## Be2CdSe4Zn in R3m
PET-MAD-S 1.6 (machine-learned potential) results
remark: without LO-TO splitting
highest optical phonon frequency at Γ: 554 cm⁻¹

## GaInSTe in P-3m1
PBEsol+D3 results
formation enthalpy: -0.38 eV/atom

## Co2Cu2NiPt in P4/mmm, biaxially strained by +0.5% in the (001) plane
PBEsol results
density of states N(E) averaged over approximately E_F ± 0.2 eV: 1.129 states/eV per atom
degree of spin polarisation around E_F: -68.57 %
largest on-site spin moment: 1.717 μB
ΔE vs. the undeformed cell: 0.440 meV per atom
avg. in-plane stress (+ = tension): 1.044 GPa

## Ge3Si11 in R3m
PBEsol results
bulk modulus B_0: 88 GPa

## BaCo2F6 in P-31m, +2.4% strain applied along the [11-20] axis
MACE-MPA-0 (machine-learned potential) results
volume: 16.7 Å^3/atom

## NbNi2Ta3W6 in Immm
PBEsol results
density of states N(E) averaged over approximately E_F ± 0.4 eV: 0.822 states/eV per atom
shear modulus (VRH average): 94.15 GPa
Young's modulus (Voigt–Reuss–Hill average): 252.0 GPa
ν_H: 0.339
polycrystalline P-wave velocity: 4.823 km/s
v_t (polycrystal): 2.383 km/s

## AsNb in R3m
LDA results
volume: 17.1 Å^3/atom
measured: AsNb (I41md): volume 17.39 Å³/atom (diffraction)

## Na2NiO4Zn in P2/m, -2.4% strain applied along the [100] axis
HISS results
remark: doubtful
calculated min. direct gap: 2.098 eV

## Ti2V in P-3m1
OFR2 results
volume: 15.5 Å^3/atom

## BaCaLi2Zn2 in P-3m1
HSE06 results
frequency of the lowest Γ-point optical mode (negative values denote imaginary frequencies): 50.01 cm⁻¹

## Pd5Pt3Si4 in I-42m
HSE06 results
volume: 15.3 Å^3/atom

## Sr4GeS5 in I4, at 2 GPa
HSE06 results
calculated min. direct gap: 3.447 eV

## TiNbMo6 in P4/mmm
PBEsol results
electron-phonon resistivity at 300 K: 6.0 μΩ-cm

## Al4CaRhSi2 in P4/mmm
PBEsol+DMFT results
maximum PM-phase persistent d-shell moment: 0.043 μB
largest instantaneous d-electron local moment: 1.064 μB
mass enhancement factor: 1.005

## Al3As4In3Sb2 in P3m1, biaxially strained by -1% in the (11-20) plane
PBEsol results
frequency of the lowest Γ-point optical mode (negative values denote imaginary frequencies): 28.11 cm⁻¹

## Mg2SiTe4 in I-42m
rev-vdW-DF2 results
calculated energy band gap: 1.54 eV

## Cu3Fe in P4/mmm
LDA results
density of states N(E) averaged over approximately E_F ± 0.4 eV: 1.093 states/eV per atom
largest on-site spin moment: 2.445 μB

## GaSSbSe2 in P3m1
LDA results
frequency of the lowest Γ-point optical mode (negative values denote imaginary frequencies): 25.02 cm⁻¹

## Ge4MoSi4WZr2 in C222
HSE06 results
density of states N(E) averaged over approximately E_F ± 0.4 eV: 0.181 states/eV per atom
shear modulus (VRH average): 107.2 GPa
Young's modulus (Voigt–Reuss–Hill average): 257.5 GPa
ν_H: 0.201
polycrystalline P-wave velocity: 6.132 km/s
v_t (polycrystal): 3.753 km/s

## As4Ba3In2 in C2/m
PBEsol results
volume: 30.2 Å^3/atom

## C3GeSiSn5 in Cm
PBEsol results
volume: 19.9 Å^3/atom

## AuPS2 in Pm, +1% biaxial strain in the (100) plane
PET-MAD-S 1.6+D3(BJ) (machine-learned potential) results
volume: 22.3 Å^3/atom

## CdPb3S5Sn in R3m
LDA results
volume: 23.2 Å^3/atom

## As2BIn2N in P3m1
HSE06 results
remark: without LO-TO splitting
highest optical phonon frequency at Γ: 986 cm⁻¹

## eta-AuSn4 in Ccce, biaxially strained by +0.8% in the (001) plane
PBEsol results
density of states N(E) averaged over approximately E_F ± 0.2 eV: 0.450 states/eV per atom
ΔE vs. the undeformed cell: 1.045 meV per atom
avg. in-plane stress (+ = tension): 0.749 GPa

## MoTi in Cmm2
HSE06 results
density of states N(E) averaged over approximately E_F ± 0.2 eV: 0.962 states/eV per atom

## As3Ga2In3Sb2 in Imm2
LDA results
remark: doubtful: it includes the strain energy of another functional's geometry
formation enthalpy: -0.16 eV/atom

## stannite Cu2HgSiTe4
WC results
remark: doubtful: it includes the strain energy of another functional's geometry
formation enthalpy: -0.05 eV/atom

## B2GeMgN4 in I-42m, -1.2% strain applied along the [100] axis
GW (G₀W₀@HSE06) results
calculated energy band gap: 4.76 eV

## PtSeTe in P-3m1, -1.5% uniaxial strain along [1-100]
r²SCAN+D3(BJ) results
frequency of the lowest Γ-point optical mode (negative values denote imaginary frequencies): 35.22 cm⁻¹

## NbV in Imma
r2SCAN results
volume: 15.7 Å^3/atom

## antiperovskite Sr3PbO in Pm-3m, +2% biaxial strain in the (110) plane, other dimensions held
PET-OMAD-S (machine-learned potential) results
frequency of the lowest Γ-point optical mode (negative values denote imaginary frequencies): 60.32 cm⁻¹